Simulation summary

Within PBE, Au2Sr3 (space group R-3) (+1.12% shear strain between [0001] and [11-20]) is found to have a mean nearest-neighbour (NN) spacing of 3.225 Å, a distance from gold to the closest atom in its first coordination shell of 3.195 Å and a d_max from Au to its first coordination shell of 3.672 Å.
GaCI (space group P-3m1) was studied in rev-vdW-DF2, where its formation energy from the elements equals 0.18 eV atom⁻¹.
Within SCAN, AlFe3Mo3Ge (space group Pm) (+2.4% biaxial strain in the (010) plane) is found to have a net magnetic moment μ of 0.88 μB per atom.
ordered GeS0.5Te0.5 (space group Pm) (-0.8% biaxial strain in the (100) plane) was studied in PBE, where its lattice constant a equals 4.396 Å, its unit-cell edge length b equals 3.972 Å, its length of lattice vector c equals 5.973 Å, its theoretical density equals 4.891 g/cm³, its mean nearest-neighbour (NN) spacing equals 2.560 Å and its distance from tellurium to the closest atom in its first coordination shell equals 2.836 Å.
Sr2AsH (space group P4/mmm) (-1% biaxial strain in the (001) plane) was studied in LDA, where its strain energy per atom equals 1.814 meV per atom and its average in-plane stress (tensile positive) equals -1.212 GPa.
Within PBE, HfVO4 (space group P-421m) is found to have an electronic density of states near the Fermi level (within about 0.4 eV) of 0.369 states/eV per atom, an electron spin polarization in an energy window around EF of 98.22 % and a largest local spin magnetic moment μ_spin of 1.027 Bohr magnetons.
CoFeNi2 (space group Pmm2) was studied in PET-OMat-S (machine-learned potential), where its formation energy from the elements equals -0.01 eV atom⁻¹.
A 2D sheet of TaS2 (+3% biaxial strain in its plane) was studied in PET-MAD-S 1.6 (machine-learned potential), where its strain energy per atom equals 14.70 meV per atom and its mean in-plane stress (σxx + σyy)/2 (negative in compression) equals 2.459 N/m.
AlScY2O6 (space group P4/mmm) was studied in PW91, where its electron effective mass m* equals 0.50 m_e.
Within HSE06, a 2D sheet of Sb2S3 (+1% biaxial strain in its plane) is found to have an IP of 6.61 eV.
Within LDA, MnCoPd3Cu3 (space group P-4m2) is found to have a net magnetic moment μ of 0.80 μB per atom.
A sheet of GaS (-3% biaxial strain in its plane) was studied in HSE06@PBE, where its calculated Eg (direct) equals 4.181 eV.
Pb4SeSTe2 (space group P4/mmm) was studied in r2SCAN0, where its calculated band gap equals 0.98 eV.
Within MACE-MPA-0 (machine-learned potential), SnCa4As (space group I4mm) is found to have an average volume per atom of 30.3 Å3/atom.
Within LDA, Ge2SbGaTe5 (space group P3m1) (P3m1 order with 20% unlike pairs) is found to have an average volume per atom of 27.0 Å3/atom.
PdCl2 (space group Pnnm) was studied in PBEsol, where its formation energy from the elements equals -0.49 eV atom⁻¹. Measurements on PdCl2 (Pnnm) find a formation enthalpy of -189.9 kJ/mol, or -0.6561 eV/atom (298 K).
TiVGe2Si2 (space group F222) (+1.6% uniaxial strain along [100], other dimensions held) was studied in LDA, where its calculated band gap equals 0.00 eV.
Within SevenNet-l3i5 (machine-learned potential), Sn2Hf4SiGeO16 (space group P-4m2) (+1.6% uniaxial strain along [110], other dimensions held) is found to have a strain energy per atom of 2.373 meV per atom and a longitudinal stress in uniaxial tension (+) or compression (−) of 3.806 GPa.
Bi3Sr2Ba3 (space group P-4m2) was studied in PBE+D3(BJ), where its average volume per atom equals 41.3 Å3/atom.
ordered ZnS0.6Se0.4 (space group R3m) was studied in LDA, where its mh* (harmonic average over directions) equals 0.334 m_e.
MgCu2 (space group Fd-3m) (at 5 GPa) was studied in PBEsol, where its average volume per atom equals 13.3 Å3/atom. As measured, MgCu2 (Fd-3m) at ambient pressure has a volume of 14.42 Å³/atom (diffraction).
Be2Ge (space group Fm-3m) (+1.5% biaxial strain in the (110) plane) was studied in PBEsol (remark: without LO-TO splitting), where its top zone-centre optical mode equals 381 1/cm.
wurtzite GaP (-1.2% uniaxial strain along [11-20]) was studied in PBE (remark: doubtful), where its ⟨ε∞⟩ equals 10.29. In the lab, unstrained GaP (F-43m) shows an electronic permittivity of 9.1 (optical dielectric constant).
Within LDA, a 2D sheet of FeZn3Br8 is found to have an electronic density of states near the Fermi level (within about 0.2 eV) of 0.616 states/eV per atom, an electron spin polarization in an energy window around EF of -100 % and a largest local spin magnetic moment μ_spin of 3.428 Bohr magnetons.